Calculated properties

Calculations on NiS (space group Fm-3m, no. 225) with r2SCAN meta-GGA yield a volume of 14.0 Å³ per atom. Measurements on NiS (R3m) find a volume of 14.02 Å³/atom (diffraction).